Computed values

According to PBEsol, CaHfB$_{4}$C$_{4}$ (P4/m) has a formation energy per atom of -0.33 eV per atom. According to PBEsol, Cs$_{2}$TlVF$_{6}$ (Fm$\bar{3}$m) has a magnetization M of 0.20 μB per atom. According to r²SCAN, ordered CdS$_{0.5}$Se$_{0.5}$ (R3m) (biaxial ε$_{∥}$ = +1.5%, (0001) plane) has a lowest Γ-point phonon frequency excluding acoustic modes (imaginary reported as negative) of 38.29 1/cm. According to PBE, Cd$_{3}$Sn$_{5}$O$_{8}$ (Fmm2) (remark: doubtful: it includes the strain energy of another functional's geometry) has a formation energy per atom of -1.05 eV per atom. At the PBE level, vacancy-ordered double perovskite Cs$_{2}$SnCl$_{6}$ (Fm$\bar{3}$m) shows a B$_{0}$ of 8 GPa. According to r²SCAN+rVV10, cubic antiperovskite Ca$_{3}$SnO (+4.5% [001]/[110] shear strain) has a strain-induced change in total energy of 7.821 meV/atom and a shearing stress of 2.518 GPa. At the PBE level, Co$_{9}$Rh (Amm2) shows a cell volume per atom of 11.3 Å³ per atom. At the PBE+D3(BJ) level, InTe (C2/m) (biaxial ε$_{∥}$ = +0.75%, (001) plane) shows a cell volume per atom of 30.5 Å³ per atom. In the lab, unstrained InTe (Fm-3m) shows a volume of 29.22 Å³/atom (diffraction). According to PBEsol, FePt$_{3}$B$_{4}$ (Pm) (lattice fixed to that of FeNi$_{3}$B$_{4}$) has an electronic DOS in a window of about ±0.2 eV centered on the Fermi energy of 0.295 states/eV per atom. At the optB88-vdW level, Ir$_{2}$Cu (Fm$\bar{3}$m) (at p = 20 GPa) shows an electronic DOS in a window of about ±0.2 eV centered on the Fermi energy of 1.384 states/eV per atom and an average electron speed at the Fermi level of 3.753 10⁵ m/s. At the r²SCAN level, LiTaTeO$_{6}$ (Imma) shows a cell volume per atom of 14.9 Å³ per atom. At the rVV10 level, Ge3SiC2 (P3m1) (at 3 GPa) shows a unit-cell parameter a of 3.119 Å, a lattice constant c of 10.94 Å, a ρ of 4.866 g/cm3, a mean nearest-neighbour distance of 2.031 Å, a shortest Ge nearest-neighbour distance of 1.931 Å and a longest center-to-vertex distance in the Ge coordination polyhedron of 2.509 Å.